Calculations on Zn2SO4 in P2/c with DFT (LDA) yield a volume of 13.3 Å³ per atom. Calculations on TiAl3-type Ga3Ta with PET-OMat-S (machine-learned potential) yield a volume of 16.0 Å³ per atom. In experiments on Ga3Ta (I4/mmm), the volume is 16.05 Å³/atom (diffraction).